1. PtPdSe4 in P21/c, +4.5% biaxial strain in the (001) plane: rVV10 average volume per atom 22.5 A^3/atom
2. trigonal Sn2GeSTe2 in P3m1: LDA average volume per atom 26.7 A^3/atom
3. tetragonal AgKC2 in P4/mmm: GGA-PBEsol (remark: doubtful: it relaxed to a cell whose proportions differ from the given one's by over 8%) average volume per atom 23.5 A^3/atom
4. monoclinic ZrAg2KCsS4 in P2, under biaxial strain of -1.2% in the (010) plane: GGA-PBEsol average volume per atom 26.4 A^3/atom
5. rhombohedral CuLuSe2 in R-3m: HSE average volume per atom 28.0 A^3/atom
6. rhombohedral Cu2TeI6 in R-3: HSE06+D3 average volume per atom 36.8 A^3/atom
7. CsKRb2Mg4Sb4 in I4mm: r²SCAN+D3(BJ) average volume per atom 33.4 A^3/atom
8. trigonal Cd7MgS8 in P3m1: GGA-PBEsol average volume per atom 24.4 A^3/atom
9. orthorhombic SnZn2AuCa in Fmm2: GGA-PBEsol average volume per atom 20.8 A^3/atom
10. monoclinic Pt3TeS2Se3 in Cm, -2% uniaxial deformation along [010]: HSE06+D3(BJ) average volume per atom 19.1 A^3/atom
11. RbScTe2 in R-3m: GGA-PBEsol average volume per atom 32.8 A^3/atom
12. ScVO4 in Cmcm: HSE average volume per atom 13.1 A^3/atom; vs expt.: ScVO4 (I41/amd): volume 11.72 Å³/atom (diffraction)
13. tetragonal In2SnTi5O2 in I4/mmm: GGA-PBEsol average volume per atom 15.6 A^3/atom
14. BaAgGa3 in I-4m2: GGA-PBEsol average volume per atom 22.1 A^3/atom
15. orthorhombic GaY in Cmcm: OFR2 average volume per atom 23.2 A^3/atom; vs expt.: volume 23.79 Å³/atom (diffraction)
16. tetragonal Al2GaAs3 in I-4m2: r²SCAN average volume per atom 22.8 A^3/atom
17. BaCuGaSn2 in I4mm: PET-OMat-S (machine-learned potential) average volume per atom 25.4 A^3/atom
18. orthorhombic VH (vanadium monohydride) in Cccm: PET-MAD-S 1.6 (machine-learned potential) average volume per atom 7.9 A^3/atom
19. monoclinic GaIn2Cd3P3Se3 in Cm: AM05 average volume per atom 25.9 A^3/atom
20. orthorhombic CuNiRuTa in Pmmm, under biaxial strain of -0.8% in the (001) plane: PET-OMat-S (machine-learned potential) average volume per atom 13.4 A^3/atom
21. cubic Ba2As in Fm-3m: HSEsol average volume per atom 38.5 A^3/atom; vs expt.: Ba2As (I4/mmm): volume 38.07 Å³/atom (diffraction)
22. orthorhombic Cd4BeSe3Te2 in Imm2: r²SCAN average volume per atom 28.7 A^3/atom
23. monoclinic Al4NP2As in Pm: GFN1-xTB (tight binding) average volume per atom 19.0 A^3/atom
24. tetragonal HgK2Se2 in I4/mmm: LDA average volume per atom 34.3 A^3/atom